GGA-PBEsol run on Hg2ZnS3 [C2], Cu at the Hg position, 1 of 8 replaced (remark: doubtful: the moment doesn't fit the electron count, so bands are partly filled on this k-mesh) finished: calculated widest gap near the Fermi level = 0.987 eV, calculated gap between filled and empty levels = 0.000 eV
HSE run on Ni2AgCuIn8 [P422] finished: calculated band gap = 0.00 eV
AM05 run on CrAsSe [Pca21], neutral Cr vacancy, 24-atom cell, from the pure elements (remark: doubtful: it includes the strain energy of another functional's geometry) finished: defect formation energy = 2.29 eV
r²SCAN run on SnSi6 [Cm], neutral Si vacancy (site 1 of 12), 42-atom cell, Sn-rich (remark: doubtful: it includes the strain energy of another functional's geometry) finished: defect formation energy = 1.24 eV
r²SCAN run on K2H2VOF5 [C2/c], Pb at the vanadium position, 1 of 4 replaced finished: substitution energy = 3.98 eV
PET-MAD-S 1.6 (machine-learned potential) run on Pb3GeSi14C2 [Pm] finished: energy of formation = 0.37 eV/atom
PBEsol+DMFT run on MnAuAg [I4mm] finished: largest lasting moment of a d shell in the paramagnet = 3.834 μB, largest instantaneous moment of a d shell = 3.921 μB
vdW-DF3-opt1 run on La4PS3 [I4/mmm] finished: energy of formation = -2.20 eV/atom
MACE-MPA-0 (machine-learned potential) run on TiV2WN2 [Imm2] finished: energy of formation = -0.80 eV/atom
PBEsol+DMFT run on BaFeRhAs2 [I-4m2] finished: largest lasting moment of a d shell in the paramagnet = 0.461 μB, largest instantaneous moment of a d shell = 1.886 μB
r2SCAN+D3(BJ) run on NbSe2 [Cmcm] finished: volume = 22.2 Å³/atom; vs observed: NbSe2 (P-6m2): volume = 22.24 Å³/atom (diffraction)
r²SCAN run on Rb2RuCl4Br2 [I4/mmm] finished: lattice constant a = 7.192 Å, lattice constant c = 10.11 Å, density = 3.644 g/cm³, mean distance to the nearest neighbour = 2.652 Å, shortest distance between two atoms = 2.337 Å